Computed values

stannite-type Cu2HgSnSe4 (+2.4% biaxial strain in the (001) plane) was studied in PET-OMAD-S (machine-learned potential), where its atomic volume equals 24.4 Å³/atom. Measurements on unstrained Cu2HgSnSe4 (I-42m) find a volume of 24.25 Å³/atom (diffraction).